DFT results

tetragonal zirconium(IV) oxide by GGA-PBEsol → calculated bandgap energy 3.98 eV [expt.: band gap 5.8 eV (tetragonal)]
PbSiBiSb (R3m) by LDA → calculated bandgap energy 0.00 eV
trigonal ordered Si0.5Ge0.5 (P-3m1) by HSE → calculated bandgap energy 0.56 eV [expt.: Si0.5Ge0.5 (alloy, amorphous): optical gap 1.45 eV (film, hydrogenated a-Si,Ge:H, about 50 at.% Ge, glow discharge, Tauc plot)]
vanadium(IV) selenide, freestanding sheet, +2.4% in-plane biaxial strain by r²SCAN (remark: not the ground state) → calculated bandgap energy 0.00 eV
CsSrCl3 (Cmcm) by GGA-PBEsol → calculated bandgap energy 5.33 eV
orthorhombic Al3PAs2 (Imm2) by r²SCAN → calculated bandgap energy 1.78 eV
monoclinic Au3CuSn4 (P2/m), biaxial ε_∥ = -2.4%, (010) plane by GGA-PBEsol → calculated bandgap energy 0.00 eV
cubic Sr2ZnMoO6 (Fm-3m), +2% strain along the [001] axis, no transverse cell relaxation by HSE03 → calculated bandgap energy 3.17 eV [expt.: unstrained Sr2ZnMoO6 (I4/m): band gap 2.7 eV (powder, diffuse reflectance)]
cubic lead(II) zirconate (Pm-3m), cell parameters taken from PbTiO3 by GLLB-SC → calculated bandgap energy 4.42 eV
orthorhombic ordered W0.75Mo0.25S2 (Imm2) by HSE → calculated bandgap energy 1.37 eV [expt.: W0.75Mo0.25S2 (alloy, P63/mmc): band gap 2.27 eV (1 layer, 300 K, scanning tunnelling spectroscopy)]
trigonal HfSSe (P3m1), biaxial ε_∥ = +1%, (0001) plane by PBE+D3(BJ) → calculated bandgap energy 0.69 eV
orthorhombic Ga5AlP3As3 (Pmm2), uniaxial strain ∥ [001]: +2% by HSE06@PBE → calculated bandgap energy 1.92 eV